First-principles data

* rock-salt LaAs: PET-MAD-S 1.6 (machine-learned potential) atomic volume 29 Å³/atom [expt.: volume = 28.72 Å³/atom (diffraction)]
* Ca3SiGe5 (R3), -0.8% biaxial strain in the (0001) plane: PBE+D3(BJ) atomic volume 23 Å³/atom
* rhombohedral Nb2CN (R-3m), -1.5% isotropic strain within the (10-10) plane: PBEsol atomic volume 11 Å³/atom
* BeSe (Fm-3m): PET-OMat-S (machine-learned potential) G_VRH 48.72 GPa, modulus of elasticity (Hill average) 117.8 GPa, energy relative to zinc blende 551.2 meV/atom, Poisson's ratio (Hill) 0.209, polycrystalline longitudinal sound velocity 5.196 km/s, polycrystalline transverse sound velocity 3.153 km/s
* rhombohedral AsNiO3 (R-3c): MACE-MPA-0 (machine-learned potential) (remark: not the ground state; doubtful: it relaxed to a cell whose proportions differ from the given one's by over 8%) atomic volume 11 Å³/atom
* cubic CaF2 (Fm-3m), +1% isotropic strain within the (001) plane: PBEsol (remark: without LO-TO splitting) top zone-centre optical mode 322 cm-1 [expt.: unstrained CaF2 (fluorite, Fm-3m): highest zone-centre phonon = 320 cm⁻¹ (Raman spectroscopy)]
* orthorhombic Ba3HfTi2O9 (Amm2), [001] axis strained uniaxially by +1%: rSCAN (remark: doubtful) mh* (harmonic average over directions) 1.612 m₀
* tetragonal Mg3Ag13 (P4mm), (001) plane strained biaxially by -3%, remaining dimensions unchanged: EAM (force field) strain energy per atom 20.90 meV/atom, ⟨σ∥⟩ (tension positive) -6.892 GPa
* La2NiSnO6 (P21/c), +1% biaxial strain in the (001) plane: r2SCAN magnetic moment per atom 0.2 μ_B/atom
* SrCaAsI (Pmm2): PET-OMAD-S (machine-learned potential) lowest zone-center optical phonon frequency (negative if imaginary) 35.23 cm-1
* monoclinic AuZnP3 (C2/m), [100] axis strained uniaxially by +3%: PBE electronic density of states near the Fermi level (within about 0.2 eV) 0.217 states/eV per atom
* Ni2MnIn (Fm-3m), -1.6% biaxial strain in the (001) plane: optB86b-vdW magnetic moment per atom 1.1 μ_B/atom [expt.: unstrained Ni2MnIn (Fm-3m): saturation moment per atom = 1.1 μB]
* MoWO4 (P-6m2): HSE06@PBE computed Eg 1.2 eV
* rhombohedral LiOH (R3m), -4.5% strain along [0001], no Poisson relaxation: r2SCAN (remark: without LO-TO splitting) top zone-centre optical mode 3723 cm-1 [expt.: unstrained LiOH (P4/nmm): highest zone-centre phonon = 3678 cm⁻¹ (powder, infrared absorption)]
* trigonal SnSSe (P3m1): LDA (remark: doubtful: it includes the strain energy of another functional's geometry) ΔHf -0.4 eV/atom
* tetragonal Cs2CuAsBr6 (P4/mmm): WC ΔHf -1.2 eV/atom
* cristobalite-type BPO4, [110] axis strained uniaxially by -1.5%: PBE a 4.402 Å, unit-cell parameter c 6.743 Å, D_calc 2.689 g cm⁻³, ⟨dNN⟩ 1.484 Å, shortest bond length from O to its first coordination sphere 1.472 Å, longest O bond length in the first coordination shell 1.543 Å [expt.: unstrained BPO4 (high-cristobalite type, I-4): a = 4.334 Å, density = 2.76 g/cm³ (flotation)]
* orthorhombic Ta2O5 (Cmmm), -0.5% isotropic strain within the (010) plane: PET-MAD-S 1.6 (machine-learned potential) strain energy per atom 1.089 meV/atom, ⟨σ∥⟩ (tension positive) -2.553 GPa
* tetragonal RbGaCuN2 (P-4m2): PBE electronic density of states near the Fermi level (within about 0.2 eV) 0.763 states/eV per atom
* tetragonal Ta3As5 (P4/mmm): r2SCAN atomic volume 17 Å³/atom
* kalsilite (KAlSiO4) (P63), -2% biaxial strain in the (0001) plane: PBEsol (remark: without LO-TO splitting) top zone-centre optical mode 1096 cm-1
* trigonal Zn3SSe2 (P3m1): PET-MAD-S 1.6+D3(BJ) (machine-learned potential) ΔHf -0.9 eV/atom
* InAlN2 (P3m1): PBEsol lowest zone-center optical phonon frequency (negative if imaginary) 66.01 cm-1
* monoclinic Hf2TiIrSi4 (Pm), [010] axis strained uniaxially by -2.25%: PBEsol atomic volume 15 Å³/atom